Computed values

Within PBE, a (11-20)-oriented surface of trigonal Cd1 Hg1 Se3 Zn1 (space group P3m1, no. 156) (4.3 Å thin film) is found to have an ionization potential of 5.7 eV.
A neutral aluminum-site vacancy (V_{Al}) (site 1 of 6) in orthorhombic Al6 As3 P1 Sb2 (space group Pmm2, no. 25) (relative to the pure elements, supercell of 24 atoms) was studied in SCAN (remark: doubtful: it includes the strain energy of another functional's geometry), where its defect formation energy equals 4.1 eV.
A (11-20)-oriented surface of rhombohedral Ag1 S2 Sc1 (space group R3m, no. 160) (3.7 Å thin film) was studied in PBE (remark: doubtful: it includes the strain energy of another functional's geometry), where its surface energy equals 0.3 J/m².
Within PBE, a (010)-oriented surface of orthorhombic In2 N5 Sc2 Y1 (space group Imm2, no. 44) (7.0 Å thin film) is found to have an ionization potential of 3.9 eV.
Within r²SCAN, a (11-20)-oriented surface of trigonal ordered Mg0.5Zn0.5Te (space group P3m1, no. 156) (8.8 Å thin film) is found to have a surface energy of 0.3 J/m².
orthorhombic Al3 Ni1 Ru2 (space group Cmmm, no. 65) was studied in MACE-MPA-0 (machine-learned potential), where its volume equals 13 Å³ per atom.
A (10-10)-oriented surface of rhombohedral Cd1 Pb1 S2 (space group R-3m, no. 166) (5.8 Å thin film) was studied in PBEsol, where its electron affinity equals 4.0 eV.
Within PET-OMat-S (machine-learned potential), a neutral arsenic-site vacancy (V_{As}) (site 2 of 3) in rhombohedral ordered InP0.25As0.75 (space group R3m, no. 160) (relative to the pure elements, supercell of 32 atoms) is found to have a defect formation energy of 2.1 eV.
The (110) surface of zinc-blende SiGe (space group F-43m) (7.9 Å film, hydrogen-capped) was studied in HSE06@PBE, where its ionization potential equals 4.9 eV.
Pt substituting for Cu in WMoCuAl5 (space group P4/mmm) (1 in 4) was studied in PBE, where its substitution energy equals -0.1 eV.
A tin substitutional on indium (Sn_{In}) (next to 4 Sb) in monoclinic As1 Ga4 In2 Sb5 (space group Pm, no. 6) (1-in-4 replacement) was studied in PBEsol, where its density of states within about 0.4 eV of the Fermi level equals 0.136 states/eV per atom.
Within PBE, a thin (11-20)-oriented layer of As1 Sb1 (≈10 Å thick, Sb → Sn substitution at the outermost Sb sites) is found to have a work function of 4.6 eV.
A 2D form of rhombohedral Br6 Ge1 Zn1 (space group R3, no. 146) (1L nanosheet) was studied in HSE06@PBE, where its calculated band gap equals 2.5 eV.
Experimentally, SnSe0.75S1.25 (alloy, P-3m1) has an optical gap of 1.71 eV (300 K, piezoreflectance). monoclinic ordered SnSe0.75S1.25 (space group Cm, no. 8) was studied in PBE+D3(BJ), where its calculated smallest direct gap equals 1.086 eV.
When WS2 (monolayer 1H, P63/mmc) is measured, the optical gap is 2.1 eV (monolayer, 78 K, photoluminescence). Within PBE0@PBE, a 2D form of tungstenite (WS2) (space group P6_3/mmc, no. 194) (layer count 3) is found to have a calculated band gap of 2.4 eV.
The (110) surface of CuBS2 (space group I-42d) (5.3 Å film) was studied in LDA (remark: doubtful: it includes the strain energy of another functional's geometry), where its surface energy equals 0.7 J/m².